With DFT-r2SCAN, we obtain for α-zinc orthovanadate a direction-averaged coefficient of linear thermal expansion (CLTE) at room temperature of 10.0 ×10⁻⁶ K⁻¹, a mean linear CTE at room temperature (full QHA) of 10.8 ×10⁻⁶ K⁻¹, a mean Gruneisen coefficient γ(300 K) of 1.35, an isochoric temperature derivative of pressure at room temperature of 3.8 MPa/K, a relative volume increase due to zero-point motion of 0.74 % of volume and a V(300 K) of 11.22 Å³ per atom. As measured, it has a linear thermal expansion coefficient of 18.1 10⁻⁶/K (298 to 873 K, mean coefficient).
Calculations on tetragonal SrAu₂O₄ (space group I4₁/a, no. 88) with DFT-r2SCAN yield a direction-averaged coefficient of linear thermal expansion (CLTE) at room temperature of 8.6 ×10⁻⁶ K⁻¹, a mean coefficient of linear thermal expansion from 300 to 1000 K of 9.7 ×10⁻⁶ K⁻¹, a mean linear CTE at room temperature (full QHA) of 8.9 ×10⁻⁶ K⁻¹, a mean Gruneisen coefficient γ(300 K) of 1.14, an isochoric temperature derivative of pressure at room temperature of 2.6 MPa/K and a relative volume increase due to zero-point motion of 0.62 % of volume.
Calculations on InAlSb2 (space group I-42d) with r2SCAN+rVV10 yield a direction-averaged coefficient of linear thermal expansion (CLTE) at room temperature of 5.0 ×10⁻⁶ K⁻¹, a mean coefficient of linear thermal expansion from 300 to 1000 K of 5.4 ×10⁻⁶ K⁻¹, a mean linear CTE at room temperature (full QHA) of 5.1 ×10⁻⁶ K⁻¹, a mean Gruneisen coefficient γ(300 K) of 0.62, an isochoric temperature derivative of pressure at room temperature of 0.76 MPa/K and a relative volume increase due to zero-point motion of 0.32 % of volume.
With DFT-r2SCAN, we obtain for IrAl3 (space group P63/mmc) a direction-averaged coefficient of linear thermal expansion (CLTE) at room temperature of 8.5 ×10⁻⁶ K⁻¹, a mean coefficient of linear thermal expansion from 300 to 1000 K of 9.3 ×10⁻⁶ K⁻¹, a mean linear CTE at room temperature (full QHA) of 8.9 ×10⁻⁶ K⁻¹, a mean Gruneisen coefficient γ(300 K) of 1.73, an isochoric temperature derivative of pressure at room temperature of 4.1 MPa/K and a relative volume increase due to zero-point motion of 0.49 % of volume.
With DFT-r2SCAN, we obtain for In3GaN4 (space group Cm) a direction-averaged coefficient of linear thermal expansion (CLTE) at room temperature of 4.2 ×10⁻⁶ K⁻¹, a mean coefficient of linear thermal expansion from 300 to 1000 K of 5.6 ×10⁻⁶ K⁻¹, a mean linear CTE at room temperature (full QHA) of 4.3 ×10⁻⁶ K⁻¹, a mean Gruneisen coefficient γ(300 K) of 0.85, an isochoric temperature derivative of pressure at room temperature of 1.9 MPa/K and a relative volume increase due to zero-point motion of 0.62 % of volume.
With DFT-r2SCAN, we obtain for cubic Zn₂Ge₃O₈ (space group P4₃32, no. 212) a direction-averaged coefficient of linear thermal expansion (CLTE) at room temperature of 5.3 ×10⁻⁶ K⁻¹, a mean coefficient of linear thermal expansion from 300 to 1000 K of 6.9 ×10⁻⁶ K⁻¹, a mean linear CTE at room temperature (full QHA) of 5.4 ×10⁻⁶ K⁻¹, a mean Gruneisen coefficient γ(300 K) of 0.91, an isochoric temperature derivative of pressure at room temperature of 2.5 MPa/K and a relative volume increase due to zero-point motion of 0.75 % of volume.
With DFT-r2SCAN, we obtain for orthorhombic BaLa₂O₄ (space group Pnma, no. 62) a direction-averaged coefficient of linear thermal expansion (CLTE) at room temperature of 12.6 ×10⁻⁶ K⁻¹, a mean linear CTE at room temperature (full QHA) of 13.2 ×10⁻⁶ K⁻¹, a mean Gruneisen coefficient γ(300 K) of 1.52, an isochoric temperature derivative of pressure at room temperature of 3.1 MPa/K, a relative volume increase due to zero-point motion of 0.55 % of volume and a V(300 K) of 18.17 Å³ per atom.
With DFT-r2SCAN, we obtain for tetragonal YNi₄As₂ (space group P4₂/mnm, no. 136) a direction-averaged coefficient of linear thermal expansion (CLTE) at room temperature of 12.6 ×10⁻⁶ K⁻¹, a mean coefficient of linear thermal expansion from 300 to 1000 K of 13.3 ×10⁻⁶ K⁻¹, a mean linear CTE at room temperature (full QHA) of 13.5 ×10⁻⁶ K⁻¹, an electronic contribution to the thermal expansion coefficient of 0.2 ×10⁻⁶ K⁻¹, a mean Gruneisen coefficient γ(300 K) of 2.05 and an isochoric temperature derivative of pressure at room temperature of 5.8 MPa/K.
With DFT-r2SCAN, we obtain for cubic Sc₄Ir₇Si₆ (space group Im-3m, no. 229) a direction-averaged coefficient of linear thermal expansion (CLTE) at room temperature of 7.7 ×10⁻⁶ K⁻¹, a mean coefficient of linear thermal expansion from 300 to 1000 K of 8.3 ×10⁻⁶ K⁻¹, a mean linear CTE at room temperature (full QHA) of 8.1 ×10⁻⁶ K⁻¹, a mean Gruneisen coefficient γ(300 K) of 1.88, an isochoric temperature derivative of pressure at room temperature of 4.6 MPa/K and a relative volume increase due to zero-point motion of 0.38 % of volume.
Calculations on LaCrGe3 (space group P63/mmc) with DFT-r2SCAN yield a direction-averaged coefficient of linear thermal expansion (CLTE) at room temperature of 15.4 ×10⁻⁶ K⁻¹, a mean coefficient of linear thermal expansion from 300 to 1000 K of 16.0 ×10⁻⁶ K⁻¹, a mean linear CTE at room temperature (full QHA) of 16.7 ×10⁻⁶ K⁻¹, an electronic contribution to the thermal expansion coefficient of 0.1 ×10⁻⁶ K⁻¹, a mean Gruneisen coefficient γ(300 K) of 1.69 and an isochoric temperature derivative of pressure at room temperature of 3.4 MPa/K.
Calculations on MnP-type nickel monosilicide (space group Pnma, no. 62) with DFT-r2SCAN yield a direction-averaged coefficient of linear thermal expansion (CLTE) at room temperature of 9.6 ×10⁻⁶ K⁻¹, a mean linear CTE at room temperature (full QHA) of 10.0 ×10⁻⁶ K⁻¹, an electronic contribution to the thermal expansion coefficient of 0.1 ×10⁻⁶ K⁻¹, a mean Gruneisen coefficient γ(300 K) of 1.66, an isochoric temperature derivative of pressure at room temperature of 5.0 MPa/K and a relative volume increase due to zero-point motion of 0.63 % of volume. Experiment gives NiSi (Pnma) a linear thermal expansion coefficient of 12 10⁻⁶/K (approximate average for polycrystalline thin film).
Calculations on α-MoO3 (space group Pnma) with r2SCAN+rVV10 yield a direction-averaged coefficient of linear thermal expansion (CLTE) at room temperature of 15.9 ×10⁻⁶ K⁻¹, a mean Gruneisen coefficient γ(300 K) of 0.75, an isochoric temperature derivative of pressure at room temperature of 1.8 MPa/K, a relative volume increase due to zero-point motion of 0.66 % of volume, a V(300 K) of 12.57 Å³ per atom and a ρ(300 K) of 4.75 g cm⁻³. Measurements on it find a volume of 12.69 Å³/atom (diffraction) and a density of 4.692 g/cm³ (orthorhombic).
Calculations on scheelite-type barium tungstate (space group I4₁/a, no. 88) with DFT-r2SCAN yield a direction-averaged coefficient of linear thermal expansion (CLTE) at room temperature of 11.6 ×10⁻⁶ K⁻¹, a mean linear CTE at room temperature (full QHA) of 12.4 ×10⁻⁶ K⁻¹, a mean Gruneisen coefficient γ(300 K) of 1.13, an isochoric temperature derivative of pressure at room temperature of 2.1 MPa/K, a relative volume increase due to zero-point motion of 0.54 % of volume and a V(300 K) of 17.05 Å³ per atom. Experimentally, it has a linear thermal expansion coefficient of 23 10⁻⁶/K (single crystal, along c, 298.15 to 573.15 K).
Calculations on orthorhombic RuIr₃O₈ (space group Immm, no. 71) with DFT-r2SCAN yield a direction-averaged coefficient of linear thermal expansion (CLTE) at room temperature of 3.6 ×10⁻⁶ K⁻¹, a mean coefficient of linear thermal expansion from 300 to 1000 K of 5.1 ×10⁻⁶ K⁻¹, a mean linear CTE at room temperature (full QHA) of 3.7 ×10⁻⁶ K⁻¹, a mean Gruneisen coefficient γ(300 K) of 1.09, an isochoric temperature derivative of pressure at room temperature of 3.0 MPa/K and a relative volume increase due to zero-point motion of 0.64 % of volume.
Calculations on quaternary Heusler MnFeCoSi with DFT-r2SCAN yield a direction-averaged coefficient of linear thermal expansion (CLTE) at room temperature of 8.9 ×10⁻⁶ K⁻¹, a mean coefficient of linear thermal expansion from 300 to 1000 K of 10.0 ×10⁻⁶ K⁻¹, a mean linear CTE at room temperature (full QHA) of 9.3 ×10⁻⁶ K⁻¹, an electronic contribution to the thermal expansion coefficient of 0.1 ×10⁻⁶ K⁻¹, a mean Gruneisen coefficient γ(300 K) of 1.81 and an isochoric temperature derivative of pressure at room temperature of 6.2 MPa/K.
With DFT-r2SCAN, we obtain for rocksalt chromium nitride a direction-averaged coefficient of linear thermal expansion (CLTE) at room temperature of 5.8 ×10⁻⁶ K⁻¹, a mean coefficient of linear thermal expansion from 300 to 1000 K of 7.4 ×10⁻⁶ K⁻¹, a mean linear CTE at room temperature (full QHA) of 5.9 ×10⁻⁶ K⁻¹, a mean Gruneisen coefficient γ(300 K) of 1.34, an isochoric temperature derivative of pressure at room temperature of 4.5 MPa/K and a relative volume increase due to zero-point motion of 0.76 % of volume. Experimentally, CrN (Fm-3m) has a linear thermal expansion coefficient of 9.4 10⁻⁶/K (film, industrial PVD coating).
Calculations on CuAu-ordered GaAlAs₂ (space group P-4m2, no. 115) with DFT-r2SCAN yield a direction-averaged coefficient of linear thermal expansion (CLTE) at room temperature of 5.4 ×10⁻⁶ K⁻¹, a mean coefficient of linear thermal expansion from 300 to 1000 K of 6.1 ×10⁻⁶ K⁻¹, a mean linear CTE at room temperature (full QHA) of 5.6 ×10⁻⁶ K⁻¹, a mean Gruneisen coefficient γ(300 K) of 0.73, an isochoric temperature derivative of pressure at room temperature of 1.2 MPa/K and a relative volume increase due to zero-point motion of 0.40 % of volume.
With DFT-r2SCAN, we obtain for tetragonal Nb₃Si₂ (space group P4/mbm, no. 127) a direction-averaged coefficient of linear thermal expansion (CLTE) at room temperature of 6.5 ×10⁻⁶ K⁻¹, a mean coefficient of linear thermal expansion from 300 to 1000 K of 7.2 ×10⁻⁶ K⁻¹, a mean linear CTE at room temperature (full QHA) of 6.7 ×10⁻⁶ K⁻¹, a mean Gruneisen coefficient γ(300 K) of 1.68, an isochoric temperature derivative of pressure at room temperature of 3.9 MPa/K and a relative volume increase due to zero-point motion of 0.39 % of volume.
Calculations on cubic Y₄C₃ (space group I-43d, no. 220) with DFT-r2SCAN yield a direction-averaged coefficient of linear thermal expansion (CLTE) at room temperature of 9.6 ×10⁻⁶ K⁻¹, a mean coefficient of linear thermal expansion from 300 to 1000 K of 10.3 ×10⁻⁶ K⁻¹, a mean linear CTE at room temperature (full QHA) of 10.3 ×10⁻⁶ K⁻¹, a mean Gruneisen coefficient γ(300 K) of 1.15, an isochoric temperature derivative of pressure at room temperature of 2.3 MPa/K and a relative volume increase due to zero-point motion of 0.44 % of volume.
With DFT-r2SCAN, we obtain for trigonal SrGe₄O₉ (space group P321, no. 150) a direction-averaged coefficient of linear thermal expansion (CLTE) at room temperature of 6.1 ×10⁻⁶ K⁻¹, a mean coefficient of linear thermal expansion from 300 to 1000 K of 7.4 ×10⁻⁶ K⁻¹, a mean linear CTE at room temperature (full QHA) of 6.2 ×10⁻⁶ K⁻¹, a mean Gruneisen coefficient γ(300 K) of 0.76, an isochoric temperature derivative of pressure at room temperature of 1.8 MPa/K and a relative volume increase due to zero-point motion of 0.64 % of volume.
With DFT-r2SCAN, we obtain for trigonal Nb₂C (diniobium carbide) (space group P-3m1, no. 164) a direction-averaged coefficient of linear thermal expansion (CLTE) at room temperature of 4.6 ×10⁻⁶ K⁻¹, a mean coefficient of linear thermal expansion from 300 to 1000 K of 5.3 ×10⁻⁶ K⁻¹, a mean linear CTE at room temperature (full QHA) of 4.7 ×10⁻⁶ K⁻¹, a mean Gruneisen coefficient γ(300 K) of 1.35, an isochoric temperature derivative of pressure at room temperature of 3.2 MPa/K and a relative volume increase due to zero-point motion of 0.40 % of volume. Experiment gives Nb2C (phase not stated) a linear thermal expansion coefficient of 7 10⁻⁶/K (285 to 463 K).
With DFT-r2SCAN, we obtain for hexagonal titanium diboride a direction-averaged coefficient of linear thermal expansion (CLTE) at room temperature of 5.0 ×10⁻⁶ K⁻¹, a mean coefficient of linear thermal expansion from 300 to 1000 K of 7.1 ×10⁻⁶ K⁻¹, a mean linear CTE at room temperature (full QHA) of 5.1 ×10⁻⁶ K⁻¹, a mean Gruneisen coefficient γ(300 K) of 1.32, an isochoric temperature derivative of pressure at room temperature of 3.8 MPa/K and a relative volume increase due to zero-point motion of 0.95 % of volume. When it is measured, the linear thermal expansion coefficient is 8 10⁻⁶/K.
Calculations on Th2S3-type titanium(III) oxide (space group Pnma, no. 62) with r2SCAN+U yield a direction-averaged coefficient of linear thermal expansion (CLTE) at room temperature of 9.6 ×10⁻⁶ K⁻¹, a mean coefficient of linear thermal expansion from 300 to 1000 K of 11.6 ×10⁻⁶ K⁻¹, a mean linear CTE at room temperature (full QHA) of 10.1 ×10⁻⁶ K⁻¹, a mean Gruneisen coefficient γ(300 K) of 1.75, an isochoric temperature derivative of pressure at room temperature of 5.8 MPa/K and a relative volume increase due to zero-point motion of 0.99 % of volume. As measured, Ti2O3 (R-3c) has a linear thermal expansion coefficient of 26 10⁻⁶/K (along c, 283 to 333 K) and a Grüneisen parameter of 1.13.
With DFT-r2SCAN, we obtain for hexagonal Ti₂ZnN (space group P6₃/mmc, no. 194) a direction-averaged coefficient of linear thermal expansion (CLTE) at room temperature of 8.2 ×10⁻⁶ K⁻¹, a mean coefficient of linear thermal expansion from 300 to 1000 K of 9.3 ×10⁻⁶ K⁻¹, a mean linear CTE at room temperature (full QHA) of 8.5 ×10⁻⁶ K⁻¹, a mean Gruneisen coefficient γ(300 K) of 1.39, an isochoric temperature derivative of pressure at room temperature of 3.7 MPa/K and a relative volume increase due to zero-point motion of 0.58 % of volume.